DFT results

PET-OMat-S (machine-learned potential) gives tetragonal ordered Ti<sub>0.5</sub>Hf<sub>0.5</sub>C in P4/mmm (remark: without LO-TO splitting) a highest-frequency Γ mode without LO–TO splitting of 632 1/cm.
GW (G0W0 from PBE) predicts that trigonal Y<sub>2</sub>InN<sub>3</sub> in P-3m1 (in the unit cell of Sc<sub>2</sub>InN<sub>3</sub>) has a computed VBM–CBM gap of 1.67 eV.
PBEsol predicts that CsCl-type LaTl in Pm-3m has a DOS within ~0.2 eV of E<sub>F</sub> of 0.913 states/eV per atom, a Fermi velocity averaged over the Fermi surface of 2.777 10⁵ m/s, an arithmetic mean of the Voigt and Reuss shear moduli of 16.13 GPa, an E<sub>VRH</sub> of 44.05 GPa, an elastic modulus C<sub>11</sub> of 62.43 GPa and an elastic modulus C<sub>12</sub> of 50.41 GPa.
r2SCAN gives D022 TiAl3 in I4/mmm a resistivity–mean free path product in the basal plane of 13.98 10⁻¹⁶ Ω m² and a ρ<sub>0</sub> × λ (∥ c) of 14.99 10⁻¹⁶ Ω m².
PBEsol predicts that VWGe4 in P4/mmm has a mean atomic volume of 14.6 Å^3/atom.
LDA predicts that ScGaAlN3 in P3m1 has a Θ<sub>D</sub> (elastic) of 867.5 K.
PBEsol predicts that LiMgAs in F-43m (at 10 GPa) (remark: without LO-TO splitting) has a highest-frequency Γ mode without LO–TO splitting of 398 1/cm.
PBE gives tetragonal Ti<sub>2</sub>ZrC<sub>3</sub> in I4/mmm (remark: doubtful: it includes the strain energy of another functional's geometry) a ΔE<sub>f</sub> of -0.82 eV per atom.
PBEsol gives tetragonal Ni<sub>2</sub>ZrSi<sub>2</sub> in I4/mmm a mean atomic volume of 13.4 Å^3/atom. Experiment gives Ni2ZrSi2 (I4/mmm) a volume of 13.61 Å³/atom (diffraction).
PBE gives tetragonal TiMoN in I4<sub>1</sub>md a DOS within ~0.2 eV of E<sub>F</sub> of 0.824 states/eV per atom.
SevenNet-l3i5 (machine-learned potential) gives NaAsCO in R3m (remark: doubtful: the cell is unstable against strain in DFT) an elastic modulus C<sub>11</sub> of 6.43 GPa, an elastic modulus C<sub>12</sub> of 5.71 GPa, an elastic modulus C<sub>13</sub> of 7.17 GPa, an elastic modulus C<sub>33</sub> of 24.33 GPa and an elastic modulus C<sub>44</sub> of 1.06 GPa.
HSE06 predicts that c-BN (external pressure of 16 GPa) has a computed VBM–CBM gap of 6.01 eV. In the lab, BN (cubic, F-43m) at ambient pressure shows a band gap of 6.4 eV.
PET-MAD-S 1.6 (machine-learned potential) gives tetragonal ordered Mg<sub>0.5</sub>Cd<sub>0.5</sub>Te in P-4m2 a mean atomic volume of 34.4 Å^3/atom.
PBEsol gives Heusler YAu<sub>2</sub>In in Fm-3m (remark: without LO-TO splitting) a highest-frequency Γ mode without LO–TO splitting of 152 1/cm.
PET-OMAD-S (machine-learned potential) predicts that trigonal Hf<sub>2</sub>TaC<sub>2</sub>N in P3m1 (remark: without LO-TO splitting) has a highest-frequency Γ mode without LO–TO splitting of 644 1/cm.
GW (G0W0 from PBE) gives trigonal ordered Ge<sub>0.25</sub>Si<sub>0.75</sub> in P3m1 (biaxial ε<sub>∥</sub> = -1%, (0001) plane) a computed min. direct gap of 1.486 eV.